Calculated properties

According to SevenNet-0 (machine-learned potential), Pb2Ge4SeTe5 (C2/m) (remark: without LO-TO splitting) has a maximum zone-center phonon frequency (no LO-TO splitting) of 149 cm^-1.

At the r2SCAN level, Zr2CoPtCu2Ga2 (P-4m2) shows a near-Fermi-level density of states (DOS, window half-width ≈ 0.2 eV) of 0.600 states/eV per atom.

At the LDA level, L12 Pt3Ag (Pm-3m) shows a mean Fermi speed of 4.201 10⁵ m/s.

At the r2SCAN+D3(BJ) level, Cd2Zn3Se3Te2 (R3m) (under an applied pressure of 1 GPa) shows a calculated energy gap of 0.40 eV.

At the r2SCAN level, RbKC2O2 (Cmcm) (uniaxial strain ε = -1.5% along [010]) shows an elastic strain energy of 1.346 meV atom⁻¹ and a stress along the uniaxial loading direction (positive for tension) of -1.483 GPa.

According to rVV10, C5FeO5 (C2/c) (at 4 GPa) (remark: doubtful: two programs disagree under rVV10) has a conduction-band effective mass of 4.58 mₑ.

At the r2SCAN level, Ca3YTe4 (Cmmm) shows a cell volume per atom of 31.4 Å^3/atom.

According to SCAN, Kr (Fm-3m) (remark: doubtful) has a hole conductivity effective mass (directional harmonic mean) of 2.797 mₑ.

According to r2SCAN, Fe2Pt5Zn (I4/mmm) (spins alternating (110) planes) has a cell volume per atom of 14.4 Å^3/atom.

At the PBEsol level, Pb3SSe2 (C2/m) (Immm order) shows a calculated energy gap of 0.16 eV.

At the GFN1-xTB (tight binding) level, In2PAs (P3m1) shows a cell volume per atom of 27.3 Å^3/atom.

According to DD-RSH-CAM, C10H15N3O8 (P1) has a calculated energy gap of 8.15 eV.

At the r2SCAN+D4 level, C5H4P2O3Se2 (P-1) shows a hole conductivity effective mass (directional harmonic mean) of 2.021 mₑ.

According to HSE06, YBO2Se (Cmc2_1) (uniaxial strain ε = +2.4% along [010]) has a maximum distance from O to its first-shell neighbors of 1.387 angstrom and a ⟨ε_⊥⟩ of -0.393 %.

In the lab, CH7N7O4 (Pc) shows a volume of 9.59 Å³/atom (293 K, diffraction). According to HSE06+D3, CH7N7O4 (Pc) has a cell volume per atom of 9.1 Å^3/atom.

At the PET-OMAD-S (machine-learned potential) level, In2HfC (P6_3/mmc) (remark: doubtful: it relaxed to a cell whose proportions differ from the given one's by over 8%; without LO-TO splitting) shows a maximum zone-center phonon frequency (no LO-TO splitting) of 517 cm^-1.